In experiments on LuSe (Fm-3m), the volume is 21.67 Å³/atom (diffraction). HSE06 predicts that rock-salt lutetium monoselenide has an average volume per atom of 22.2 Å³ per atom.